Computed values

crystal; space group; case; method; remark; maximum zone-center phonon frequency (no LO-TO splitting) [1/cm]; measured
In3BN3P; P3m1; +1% biaxial strain in the (11-20) plane; N12; "doubtful: the smearing may have much effect on the result; without LO-TO splitting"; 920; -
BaLu₂ZnSe₅ (barium lutetium zinc selenide); I4/mcm; -; DFT-PBEsol; without LO-TO splitting; 280; -
Mg2ZnCdSe4; Cm; -; DFT-PBEsol; without LO-TO splitting; 293; -
L21 MnRh₂Al; -; -; DFT (LDA); without LO-TO splitting; 313; -
Ga₃P₂Sb; I4̄m2; at 3 GPa; DFT-PBEsol; without LO-TO splitting; 358; Ga3P2Sb (alloy, F-43m): highest zone-centre phonon 335 cm⁻¹ (film, Raman scattering)
intermetallic BaYPd₂Al₄; Amm2; -; DFT-HSE06; without LO-TO splitting; 323; -
YTlSTe; R3m; -; PET-MAD-S 1.6 (machine-learned potential); without LO-TO splitting; 216; -
Ba₂Ga₃Si (barium gallium silicide); P6/mmm; -3% biaxial strain in the (11-20) plane; PET-OMat-S (machine-learned potential); without LO-TO splitting; 310; -
CdAs2; I4122; +0.8% uniaxial strain along [001]; DFT-r2SCAN; without LO-TO splitting; 255; -
wolframite-type NiMoO₄; -; -2% biaxial strain in the (001) plane; MACE-MPA-0+D3(BJ) (machine-learned potential); "not the ground state; without LO-TO splitting"; 836; unstrained NiMoO4 (P2/c): highest zone-centre phonon 852 cm⁻¹ (polycrystal, 295 K, Raman spectroscopy)
intermetallic NbPd₂Cu; P4/mmm; -; DFT-PBEsol; without LO-TO splitting; 206; -
ordered Mg₀.₅Cd₀.₅O; R3̄m; +0.8% biaxial strain in the (0001) plane; DFT-r2SCAN; without LO-TO splitting; 511; -
ordered Cd₀.₂₅Hg₀.₇₅Se₀.₂₅Te₀.₇₅; R3m; -; DFT-r2SCAN; without LO-TO splitting; 165; -
BaCaZnTe3; Cmcm; -; PET-OMat-S (machine-learned potential); without LO-TO splitting; 191; -
AgCuHgSiTe₄; I4̄; -; PET-OMat-S (machine-learned potential); without LO-TO splitting; 326; -
Hf2C; P-31m; -; DFT-r2SCAN; without LO-TO splitting; 554; -
intermetallic Pt₄Au; I4/m; -; DFT-r2SCAN; without LO-TO splitting; 164; -
Mg₂SnPbS₂Se₂; Cm; +1% uniaxial strain along [001]; DFT-r2SCAN; without LO-TO splitting; 290; -
LaZrGe (lanthanum zirconium germanide); P4/nmm; -; PET-OMat-S (machine-learned potential); without LO-TO splitting; 207; -
YAl; Pm-3m; -; PET-OMAD-S (machine-learned potential); without LO-TO splitting; 238; -
InAl3P2Sb2; Cm; -2% biaxial strain in the (001) plane; SevenNet-0 (machine-learned potential); without LO-TO splitting; 413; -
CoPt3; C2/m; +3.6% biaxial strain in the (001) plane, other dimensions held; DFT-PBEsol; without LO-TO splitting; 180; -
NiWO₄ (nickel tungsten oxide); P2/c; +0.75% biaxial strain in the (010) plane; DFT-PBEsol; "not the ground state; without LO-TO splitting"; 823; unstrained NiWO4 (wolframite, monoclinic P2/c): highest zone-centre phonon 890 cm⁻¹ (powder, Raman spectroscopy)
HfTiCSi; Pmn2₁; -; DFT-PBEsol; without LO-TO splitting; 585; -
intermetallic CuIn₂SnBi; P3m1; -; DFT-PBEsol; without LO-TO splitting; 168; -
ordered Zr₀.₅Ti₀.₅CoCuIn; P4̄m2; -0.8% biaxial strain in the (110) plane; DFT-PBEsol; without LO-TO splitting; 242; -
ordered Cd₀.₅Zn₀.₅S; P4̄m2; -; DFT-PBEsol; without LO-TO splitting; 306; -
Cs3CuF6; P-1; at 4 GPa; SevenNet-l3i5 (machine-learned potential); "doubtful; without LO-TO splitting"; 484; -
HfSnO4; I-4m2; +0.8% biaxial strain in the (110) plane; DFT-r2SCAN; without LO-TO splitting; 729; -
MgCuP; F-43m; -; PET-OMAD-S (machine-learned potential); without LO-TO splitting; 331; -
BiRhI6; C2; -; SevenNet-l3i5+D3(BJ) (machine-learned potential); without LO-TO splitting; 163; -
TaCo2Sb2; P-3m1; -; DFT-r2SCAN; without LO-TO splitting; 250; -